orthorhombic In2Ga3P4As (Imm2) was studied in GFN1-xTB (tight binding), where its bulk modulus equals 70 GPa. Zr5C2N3 (R-3m) was studied in PET-MAD-S 1.6 (machine-learned potential), where its bulk modulus equals 216 GPa. cubic MgAg6Cl8 (Fm-3m) was studied in PET-OMAD-S (machine-learned potential), where its bulk modulus equals 46 GPa. cubic NiPtCu6 (Fm-3m) was studied in r2SCAN, where its bulk modulus equals 184 GPa. rhombohedral GaP (gallium phosphide) (R-3m) was studied in PET-OMat-S+D3(BJ) (machine-learned potential), where its bulk modulus equals 74 GPa. In experiments on GaP (zincblende, F-43m), the bulk modulus is 88 GPa. Within PBEsol, cubic PbGe (F-43m) is found to have a bulk modulus of 42 GPa. Within PBE, perovskite barium stannate is found to have a bulk modulus of 133 GPa. Measurements on it find a bulk modulus of 176 GPa (cubic perovskite, powder, 300 K, high-pressure synchrotron x-ray diffraction). Within PBEsol, trigonal Zn6S5Te (P3m1) is found to have a bulk modulus of 72 GPa.